Task: estimate the SCAN+rVV10 result for Mo at the Ag position in AgC2N3 (Pnma) (1 out of 8) (remark: doubtful: differences from other cells or methods may come from unequal k-meshes, smearings or other settings).
Answer: largest atomic spin magnetic moment 3.386 μB

Q: What does r²SCAN+D3(BJ) give for In2Se5 (C2/m)?
A: The ΔEf is -0.4 eV per atom.

Q: What does r2SCAN meta-GGA give for the neutral Sc self-interstitial in ScMnAsO (P4/nmm) (32-atom supercell, referenced to the pure elements)?
A: The defect formation energy is 1.1 eV.

Q: What does PET-OMAD-S (machine-learned potential) give for MgHfPt2SbAs (Fdd2)?
A: The G_VRH is 40.69 GPa, the VRH Young's modulus is 109.3 GPa, the largest normal-mode wavenumber at the simulation cell's Brillouin-zone center is 264.2 cm⁻¹, the mixing energy relative to MgHfPt2Sb2 and MgHfPt2As2 in the I-42d structure is 11.70 meV/atom, the Poisson's ratio νH in the Hill approximation is 0.344 and the longitudinal wave speed cL in a polycrystal is 3.954 km/s.

Task: estimate the HSE06+D3(BJ) result for Sb at the Sn position (site 1 of 2) in ZrSnS3Se (P3m1) (1 out of 6) (remark: doubtful: the run may have ended in a false, metastable or unconverged electronic or spin state).
Answer: computed energy separation between the highest filled and lowest empty states 0.000 eV, net spin magnetic moment per cell 0.500 μB and largest atomic spin magnetic moment 0.088 μB

Task: estimate the HSE12 result for the (110) surface of AgCu3 (P4/mmm) (7.6 Å film).
Answer: computed bandgap 0.0 eV

Task: estimate the optB86b-vdW result for a neutral Co-on-Zn antisite defect in TiRhCoZn (F-43m) (32-atom supercell).
Answer: D(E) averaged from about 0.4 eV below to about 0.4 eV above EF 0.467 states/eV per atom, degree of spin polarisation around EF -22.31 %, net spin magnetic moment per cell 2.575 μB and largest atomic spin magnetic moment 1.659 μB

Q: What does HSE06 hybrid DFT give for a BaPdP(100) slab (I4_1md) (8.7 Å thick layer)?
A: The E_vac − EF is 2.7 eV.

Task: estimate the WC+SOC result for InGaTe (P3m1).
Answer: D(E) averaged from about 0.2 eV below to about 0.2 eV above EF 0.331 states/eV per atom and Fermi-surface average of vF 7.904 10⁵ m/s

Task: estimate the BEEF-vdW result for the (001) surface of V6W5Mo (Immm) (12.9 Å film).
Answer: computed bandgap 0.0 eV

Q: What does r2SCAN meta-GGA give for O at the N position (site 2 of 2) in β-Ta2N (dopant: O, 16.7%)?
A: The a is 5.290 Å, the length of lattice vector c is 4.965 Å, the avg. dopant–NN distance (6 neighbors) is 2.176 Å and the relative change in volume per atom is 0.267 %.

Q: What does DFT (PBEsol) give for LaAlO3 (Imma)?
A: The atomic volume is 11 Å³/atom.
Measurements on LaAlO3 (Pm-3m) find a volume of 11.11 Å³/atom (diffraction).

Task: estimate the rVV10 result for HgInCl (I4/mmm).
Answer: D(E) averaged from about 0.4 eV below to about 0.4 eV above EF 0.077 states/eV per atom, G_VRH 5.99 GPa, VRH Young's modulus 16.40 GPa, elastic stiffness constant C11 25.18 GPa, elastic stiffness constant C12 21.24 GPa and elastic stiffness constant C13 15.97 GPa

Q: What does BEEF-vdW give for Ti3TaRu4 (P4/mmm) (remark: doubtful: it includes the strain energy of another functional's geometry)?
A: The ΔEf is -0.7 eV per atom.

Q: What does DFT (PBEsol) give for a CaBi(10-10) slab (P6_3/mmc) (4.2 Å thick layer)?
A: The surface formation energy is 0.6 J/m2.

Q: What does r²SCAN+D3(BJ) give for Bi at the Te position in InGeTe3 (P-31m) (dopant: Bi, 5.56%)?
A: The a is 7.158 Å, the length of lattice vector c is 7.248 Å, the avg. dopant–NN distance is 2.712 Å and the relative change in volume per atom is 0.173 %.

Task: estimate the PET-MAD-S 1.6 (machine-learned potential) result for Bi3Te2Se2 (C2/m).
Answer: B0 26 GPa

Task: estimate the r2SCAN meta-GGA result for the neutral N self-interstitial in Hf8CN7 (P2/m) (32-atom supercell).
Answer: largest host-atom relaxation distance 0.254 Å

Task: estimate the DFT (PBEsol) result for Cs2GeI4 (I4/mmm).
Answer: minimum optical phonon frequency ω_min at the Γ point (imaginary modes negative) 30.93 cm⁻¹

Task: estimate the HISS+SOC result for a Cd3S2Te(010) slab (Fdd2) (19.2 Å thick layer).
Answer: computed minimum direct band gap 2.208 eV

Q: What does PBEsol+U give for Rb2PuCl6 (P-3m1)?
A: The largest atomic spin magnetic moment is 4.005 μB.

Task: estimate the r2SCAN meta-GGA result for a Rb3CrH6(110) slab (Fm-3m) (6.2 Å thick layer).
Answer: net magnetization 0.3 μ_B/atom

Task: estimate the r2SCAN meta-GGA result for Pt substituting for Au (next to 2 Au, 2 In and 3 Sn) in Au4InSn2 (Pbam) (1 in 16) (remark: doubtful).
Answer: D(E) averaged from about 0.4 eV below to about 0.4 eV above EF 0.297 states/eV per atom

Task: estimate the HSE06 hybrid DFT result for a Na3CoO2(100) slab (P4_2/mnm) (9.3 Å thick layer).
Answer: VBM depth below vacuum 3.4 eV

Task: estimate the r²SCAN+SOC result for a neutral Ta monovacancy (8-fold site) in Ta8Ir (I4/mmm) (27-atom supercell).
Answer: D(E) averaged from about 0.4 eV below to about 0.4 eV above EF 0.897 states/eV per atom

Q: What does r2SCAN meta-GGA give for CoCu4Al5 (C2/m)?
A: The ΔEf is -0.3 eV per atom.

Task: estimate the PET-MAD-S 1.6 (machine-learned potential) result for ordered Mg0.5Hg0.5Se0.25Te0.75 (Pm).
Answer: Debye temperature from elastic wave velocities 154.9 K

Task: estimate the r2SCAN meta-GGA result for a Ni3Fe(100) slab (P4/nmm) (7.3 Å thick layer).
Answer: D(E) averaged from about 0.2 eV below to about 0.2 eV above EF 0.855 states/eV per atom, degree of spin polarisation around EF -61.53 % and largest atomic spin magnetic moment 3.111 μB

Q: What does MACE-MPA-0 (machine-learned potential) give for a neutral Pd-on-Co antisite defect (next to 2 Co, 4 Fe and 6 Pd) in Fe3Co2Pd4Ni3 (Pmm2) (48-atom supercell, referenced to the pure elements)?
A: The defect formation energy is -0.2 eV.

Task: estimate the WC result for a (0001) film of AuCu2Sn4 (thickness ≈ 9 Å, indices referred to the ordered cell, Bi substituted for the outermost Sn).
Answer: D(E) averaged from about 0.2 eV below to about 0.2 eV above EF 0.493 states/eV per atom

Task: estimate the DFT (PBEsol) result for a Ca2SnTe3(11-20) slab (P-3m1) (6.7 Å thick layer).
Answer: electron affinity χ 3.7 eV

Task: estimate the SCAN+rVV10 result for CaRu2O6 (P-31m) (remark: doubtful: it includes the strain energy of another functional's geometry).
Answer: ΔEf -1.7 eV per atom